formula & symmetry & system & theory & remark & result & measured \\
\hline
BaI2O6 & C2/c & - & RS-DDH & - & calculated widest gap near the Fermi level 6.317 eV; calculated gap between filled and empty levels 6.317 eV & - \\
SrMo$_2$Si$_2$C & No. 123 & neutral Si-site vacancy, calculated in a cell of 24 atoms & HSE & - & density of states within about 0.4 eV of the Fermi level 0.316 states/eV per atom & - \\
Mg$_2$AgAlS$_4$ & No. 121 & - & GGA-PBEsol & - & elastic constant C13 56.58 GPa; elastic constant C33 76.42 GPa; elastic constant C44 26.81 GPa; Poisson's ratio (Hill average) 0.363; longitudinal speed of sound in a polycrystal 5.499 km/s; transverse speed of sound in a polycrystal 2.550 km/s & - \\
NbZnGa & P4/nmm & (001) surface, 13.6 Å film & HISS & doubtful & work function 4.27 eV & - \\
BaAuSbSe3 & P21/m & (010) surface, 8.1 Å film & PET-MAD-S 1.6 (machine-learned potential) & - & surface energy 0.16 J/m2 & - \\
TiCu$_9$ & No. 12 & - & EAM (force field) & - & shear modulus (Hill average) 29.86 GPa; Young's modulus (Hill average) 80.84 GPa; highest zone-centre vibration of the computed cell 305.8 cm⁻¹; Poisson's ratio (Hill average) 0.353; longitudinal speed of sound in a polycrystal 3.979 km/s; transverse speed of sound in a polycrystal 1.895 km/s & - \\
Rb$_4$CaCdSn$_2$ & No. 12 & - & SG4 & - & volume 44.4 Å³/atom & - \\
Ti$_4$Zr$_2$C$_5$ & No. 166 & neutral interstitial Ti, calculated in a cell of 33 atoms & HSE & - & density of states within about 0.4 eV of the Fermi level 0.391 states/eV per atom & - \\
BaLaPd$_2$P$_2$ (11-20) & No. 164 & 10.5-Å-thick slab & HSE & doubtful: it includes the strain energy of another functional's geometry & surface energy 1.10 J/m2 & - \\
Ba$_3$AlN$_3$ & No. 176 & neutral Al-site vacancy, calculated in a cell of 42 atoms & r²SCAN & - & net spin moment of the cell 3 μB & - \\
Mg$_2$MnI$_6$ & - & 2D sheet & optPBE-vdW & - & largest spin moment on one atom 4.350 μB & - \\
LaO2 & Immm & Zr substituting for La, 1 in 10 & HSE & - & calculated widest gap near the Fermi level 2.365 eV; calculated gap between filled and empty levels 2.365 eV; net spin moment of the cell 1 μB; largest spin moment on one atom 0.381 μB & - \\
Ca$_4$GeS$_5$ (100) & No. 79 & 4.4-Å-thick slab & HSE & - & ionization energy 4.75 eV & - \\
La$_2$Sc$_2$Bi$_2$P (100) & No. 139 & 9.7-Å-thick slab & r²SCAN & - & density of states within about 0.2 eV of the Fermi level 1.088 states/eV per atom & - \\
In$_2$Ga$_6$Se$_7$S & - & I substitutional on Se (site 1 of 7) in a sheet, 1-in-14 replacement & r²SCAN & - & substitution energy 1.72 eV & - \\
HgSe & No. 136 & Li substitutional on Hg, 1-in-16 replacement & HSE & - & calculated widest gap near the Fermi level 0.277 eV; calculated gap between filled and empty levels 0.000 eV & undoped HgSe (F-43m): band gap 0.0 eV (zero-gap material) \\
Ge$_2$N$_2$O & No. 36 & Se substitutional on N, 1-in-16 replacement & HSE & - & calculated widest gap near the Fermi level 3.299 eV; calculated gap between filled and empty levels 0.000 eV & - \\
CaRuIrSi$_2$ (100) & No. 119 & 4.1-Å-thick slab & rev-vdW-DF2 & doubtful: it includes the strain energy of another functional's geometry & surface energy 2.09 J/m2 & - \\
GaAl$_4$As$_4$Sb & No. 119 & - & HSE & - & formation energy -0.51 eV/atom & - \\
AuSn (110) & No. 123 & 4.9-Å-thick slab & PET-OMat-S (machine-learned potential) & - & surface energy 0.41 J/m2 & - \\
CoCuSn2 & P-6m2 & - & GGA-PBEsol & without LO-TO splitting & highest zone-center phonon frequency 240 cm-1 & - \\
InGa$_3$Al$_4$As$_8$ & No. 6 & neutral As-site vacancy (site 7 of 8), calculated in a cell of 64 atoms & LDA & doubtful: the moment doesn't fit the electron count, so bands are partly filled on this k-mesh & net spin moment of the cell 0.750 μB; largest spin moment on one atom 0.169 μB & - \\
TiVW (100) & No. 129 & 10.8-Å-thick slab & r²SCAN & - & surface energy 2.62 J/m2 & - \\
TlInZrBr6 & R3 & - & r2SCAN+rVV10 & - & formation energy -1.51 eV/atom & - \\
Mg4Zr4ZnCd & Cmmm & - & SG4 & - & density of states within about 0.4 eV of the Fermi level 0.809 states/eV per atom; energy of mixing from Mg2Zr2Zn and Mg2Zr2Cd in the I4/mmm structure 13.95 meV/atom & - \\
InGa$_3$N$_2$As$_2$ & No. 160 & - & HSE12s+SOC & - & calculated band gap 0.00 eV & - \\
Sc$_2$NO & No. 166 & W substitutional on Sc, 1-in-26 replacement & r2SCAN+SOC & - & density of states within about 0.4 eV of the Fermi level 0.257 states/eV per atom & - \\
K$_2$Zn$_3$O$_4$ & No. 15 & N substitutional on O (site 1 of 2), 1-in-16 replacement & r2SCAN+D3(BJ)-ATM & - & net spin moment of the cell 1 μB; largest spin moment on one atom 0.584 μB & - \\
Mg$_4$Te$_3$S & No. 38 & - & SOGGA & doubtful: the cell and its end members may not have kept one structure & energy of mixing from MgTe and MgS in the P42/mnm structure 30.38 meV/atom & - \\
V$_4$Mo & No. 166 & - & PET-MAD-S 1.6 (machine-learned potential) & - & formation energy -0.10 eV/atom & - \\
Ti$_2$Co & No. 139 & - & GGA-PBEsol & - & volume 13.7 Å³/atom & Ti2Co (Fd-3m): volume 12.70 Å³/atom (diffraction) \\
TiSnSe4 & P-1 & In substituting for Sn, 1 in 4 & r2SCAN+D3(BJ)-ATM & - & density of states within about 0.4 eV of the Fermi level 0.359 states/eV per atom & - \\